DFT results

We ran B3LYP on Ba2Cu3O4Cl2 (space group I4/mmm) and found that its net magnetic moment μ is 0.09 μ_B/atom.

When wolframite-type magnesium tungstate (space group P2/c) is calculated with DFT-r2SCAN, the cell length a is 4.690 Å, the b-axis lattice constant is 5.692 Å and the lattice constant c is 4.930 Å. In the lab, it shows a = 4.688 Å (single crystal, 293 K, single-crystal X-ray diffraction, on the paper's own axes).